First-principles data

hexagonal diamond Si / LAK (remark: without LO-TO splitting) / top zone-centre optical mode: 521 cm⁻¹ [measured: highest zone-centre phonon = 516 cm⁻¹ (4-layer polytype, powder, Raman at room temperature)]
ordered Si0.75Ge0.25O2 (No. 5) / PBEsol / volume per atom: 14.8 Å³/atom
Ni3Ag2Cu3Al4 (No. 156), using the Ni3Ag2Cu3In4 cell parameters / PBEsol / electronic density of states near the Fermi level (within about 0.4 eV): 0.455 states/eV per atom
Pd (Fm-3m) / r2SCAN (remark: doubtful) / theoretical density: 11.79 g/cc [measured: density = 12.02 g/cm³ (at STP)]
Ru3Al4 (No. 8), using the Co3Al4 cell parameters / PBEsol / average nearest-neighbor distance ⟨dNN⟩: 2.424 Å / average Ru-site bond length (first coordination sphere): 2.594 Å
Ni2Al (P-3m1) / r²SCAN+rVV10 (remark: doubtful: it includes the strain energy of another functional's geometry) / formation energy per atom: -0.48 eV/atom
ZrTa2 (I4/mmm), -1.5% uniaxial strain along [001] / PET-MAD-S 1.6 (machine-learned potential) / E_strained − E_unstrained: 0.729 meV per atom / uniaxial stress (+ tensile, − compressive): -0.799 GPa
HgZnS2 (Cm), +1.5% uniaxial strain along [010] / r2SCAN / volume per atom: 22.8 Å³/atom
Ni3Si (No. 221), +3.6% biaxial strain parallel to (111), zero out-of-plane strain / GFN1-xTB (tight binding) (remark: without LO-TO splitting) / top zone-centre optical mode: 139 cm⁻¹
ordered In0.5Ga0.5N (No. 115), (001) plane strained biaxially by -0.5% / GFN1-xTB (tight binding) / lowest ω_opt(Γ) (< 0 if imaginary): 103.0 cm⁻¹
ZrNbN2 (No. 123) / SevenNet-l3i5 (machine-learned potential) (remark: without LO-TO splitting) / top zone-centre optical mode: 479 cm⁻¹
TaNb4N5 (C2/m) / rSCAN / electronic density of states near the Fermi level (within about 0.2 eV): 0.339 states/eV per atom
ZrSiC2 (No. 186), (10-10) plane strained biaxially by -3% / PBEsol / length of lattice vector c: 10.50 Å / theoretical density: 4.667 g/cc / average nearest-neighbor distance ⟨dNN⟩: 1.922 Å / shortest Si–neighbor distance in the first coordination shell: 1.831 Å / longest Si bond length in the first coordination shell: 2.038 Å / lattice strain perpendicular to the (10-10) planes: 2.625 %
Li3Ti2Ir3B (R3m) / PET-OMat-S (machine-learned potential) / volume per atom: 12.9 Å³/atom
BiAlO3 (R3m), -1.5% biaxial strain in the (0001) plane / PBEsol / direction-averaged hole mass mh (harmonic mean): 1.381 m_e / E_strained − E_unstrained: 6.338 meV per atom / average in-plane stress (tensile positive): -5.978 GPa
ordered Hf0.2Zr0.8O2 (No. 87), (100) plane strained biaxially by +0.5% / PBE / length of lattice vector c: 5.138 Å / theoretical density: 6.948 g/cc / average nearest-neighbor distance ⟨dNN⟩: 2.212 Å / shortest O–neighbor distance in the first coordination shell: 2.208 Å / longest O bond length in the first coordination shell: 2.227 Å / lattice strain perpendicular to the (100) planes: -0.339 %
CdMn2GeO5 (No. 129) / r2SCAN / highest spin moment of any atom: 4.550 μB
delta-TiH2 (No. 225), 4.5 GPa / BLYP / electronic density of states near the Fermi level (within about 0.2 eV): 0.605 states/eV per atom / Fermi-surface average of vF: 1.860 10⁵ m/s
EuAgAs (No. 194) / PBE / theoretical density: 7.782 g/cc / average nearest-neighbor distance ⟨dNN⟩: 2.849 Å / cell length a: 4.546 Å / length of lattice vector c: 7.981 Å / average Eu-site bond length (12 nearest neighbors): 3.297 Å [measured: density = 7.76 g/cm³ (Ni2In type, single crystal, X-ray density, X-ray diffraction), a = 4.516, c = 8.107 Å (diffraction)]
Li2CaTa2O7 (No. 139) / PBEsol / volume per atom: 11.7 Å³/atom
ordered Cs0.5K0.5Cl (No. 63) / r2SCAN (remark: doubtful) / direction-averaged hole mass mh (harmonic mean): 2.637 m_e
WMoS4, sheet, +1.5% uniaxial strain in its plane, at right angles to a shortest lattice vector / PBE / electron affinity (EA): 4.08 eV
8H-SiC, +1.6% [1-100] uniaxial strain / PET-MAD-S 1.6+D3(BJ) (machine-learned potential) / E_strained − E_unstrained: 3.588 meV per atom / uniaxial stress (+ tensile, − compressive): 6.883 GPa
Sc3NbN4 (Pm-3m) / PBEsol / volume per atom: 10.8 Å³/atom
Rb4HgP2 (No. 166) / PET-OMAD-S (machine-learned potential) / second-order elastic constant C44: 4.25 GPa / Poisson's ratio (Voigt–Reuss–Hill average): 0.311 / vL (polycrystal): 2.580 km s⁻¹ / transverse acoustic velocity vT in polycrystalline form: 1.351 km s⁻¹ / elastic-constant Debye temperature TD: 132.9 K
ordered CdS0.5Se0.5 (No. 123), uniaxial strain ∥ [001]: +1.6%, transverse dimensions constant / PBEsol+SOC / lowest ω_opt(Γ) (< 0 if imaginary): 38.40 cm⁻¹
SnC (No. 186) / PBE / volume per atom: 16.4 Å³/atom
Si3CSn2 (No. 156), +4.5% biaxial strain parallel to (0001), zero out-of-plane strain / r2SCAN (remark: doubtful: the average over energy may be far from the value at the Fermi level itself, and can even change the other way) / electronic density of states near the Fermi level (within about 0.2 eV): 0.079 states/eV per atom
Ni3Cu3Sn2 (No. 160), 10 GPa / PBE / electronic density of states near the Fermi level (within about 0.2 eV): 0.427 states/eV per atom
CoB (No. 62), uniaxial strain ∥ [100]: +2%, transverse dimensions constant / PBEsol (remark: doubtful) / electronic density of states near the Fermi level (within about 0.2 eV): 0.222 states/eV per atom / E_strained − E_unstrained: 4.148 meV per atom
TaMoCo4 (No. 216) / LDA (VWN) / electronic density of states near the Fermi level (within about 0.2 eV): 1.718 states/eV per atom
ordered Hg0.5Zn0.5S0.5Se0.5 (No. 156), (0001) plane strained biaxially by -3% / PBE / cell length a: 3.996 Å / length of lattice vector c: 28.03 Å / theoretical density: 6.460 g/cc / average nearest-neighbor distance ⟨dNN⟩: 2.459 Å / shortest Zn–neighbor distance in the first coordination shell: 2.333 Å / longest Zn bond length in the first coordination shell: 2.472 Å